Computed values

compound; symmetry; system; experimental value; theory; remark; volume [A^3/atom]
PbNi₃Sn₄O₁₂; Im-3, cubic; -; -; PBE+U; -; 12
Sc₅Al₂P₇; C2/m, monoclinic; -; -; PET-OMAD-S (machine-learned potential); -; 18
In2PAs; P-4m2; +1.5% uniaxial strain along [001]; -; PET-OMat-S (machine-learned potential); -; 28
Hg2Ga2SSe3; P3m1; -; -; PBE+D3(BJ); -; 24
V2RuCoSi2; R-3m; -1.5% biaxial strain in the (0001) plane; -; DFT-PBEsol; -; 14
Al4TiC4; P-3m1; +2% uniaxial strain along [1-100]; -; DFT-PBE; -; 11
InGa₃Te₄; P3m1, trigonal; -; -; r²SCAN+D4; -; 32
PbBrI; P3m1, trigonal; (0001) biaxial strain, ε = -0.8%; -; rev-vdW-DF2; -; 38
CoNi₃Si₈; I4/mmm, tetragonal; -; -; GFN1-xTB (tight binding); -; 15
geikielite (MgTiO3); R-3; -; volume 10.25 Å³/atom (diffraction); DFT-r2SCAN; -; 10
CdZn₂Te₃; P3m1, trigonal; -; -; Stillinger-Weber (force field); -; 30
MnSe; R-3m, rhombohedral; external pressure of 4 GPa; MnSe (P63mc) at ambient pressure: volume 24.70 Å³/atom (diffraction); PET-OMat-S (machine-learned potential); -; 18
Sn₃CGe₂; P3m1, trigonal; -; -; DFT (LDA); -; 24
Ge₂SeTe; Pmn2₁, orthorhombic; -; -; rev-vdW-DF2; -; 26
tetragonal ZrOS; -; -; ZrOS (P213): volume 15.40 Å³/atom (diffraction); DFT-r2SCAN; -; 14
SiGe; R3m, rhombohedral; (0001) biaxial strain, ε = +1.6%; -; GFN1-xTB (tight binding); -; 24
InGaP₂; Cm, monoclinic; -; -; PET-OMat-S (machine-learned potential); -; 24
Rh; -; -; volume 13.75 Å³/atom (diffraction); LAK; -; 15
La₅YO₉; Cm, monoclinic; -; -; MACE-MPA-0 (machine-learned potential); -; 16
Fe₃Ni₈Si₅; Pm-3m, cubic; -; -; DFT-PBE; -; 11
Mn6RuPdN2; P4/mmm; -0.75% biaxial strain in the (001) plane; -; SevenNet-0 (machine-learned potential); -; 11
FePtPdNi; Pmmm, orthorhombic; (100) biaxial strain, ε = -1.2%; -; EAM (force field); -; 13
TaNbC; P3m1, trigonal; (11-20) biaxial strain, ε = +1.5%; -; SevenNet-l3i5 (machine-learned potential); -; 14
Bi₂ZrWO₈; C2, monoclinic; (010) biaxial strain, ε = +1.2%; -; DFT-PBEsol; -; 13
Si4C3Ge; P63mc; -; -; PW91; -; 13
cubic SrNbO₃; -; -; SrNbO3 (Pnma): volume 13.07 Å³/atom (diffraction); WC; -; 13
zinc-blende GaN; F-43m, cubic; external pressure of 1.5 GPa; GaN (P63mc) at ambient pressure: volume 11.52 Å³/atom (diffraction); r²SCAN+rVV10; -; 11
InGa₂AlSb₄; R3m, rhombohedral; -; -; r²SCAN+D3(BJ); -; 30
Mg₃Zn₃SSe₅; Cm, monoclinic; (001) biaxial strain, ε = +2.25%; -; DFT (LDA); -; 24
Mn₂₁In₂B₆; Fm-3m, cubic; -; -; DFT-PBE; -; 11
W₇Nb; P-4m2, tetragonal; -; -; GFN1-xTB (tight binding); -; 17
L12 NiPt₃; Pm-3m, cubic; -; -; EAM (force field); not the ground state; 14